- BaSbO3 (space group C2/m): hybrid DFT (HSE06) calculated minimum direct band gap 2.71 eV, calculated band gap including spin-orbit coupling 1.49 eV, calculated direct gap Eg,dir with spin-orbit coupling included 2.70 eV [experiment: BaSbO3 (breathing-distorted cubic perovskite, Fm-3m): smallest direct gap 2.54 eV (powder, 300 K, diffuse reflectance spectroscopy)]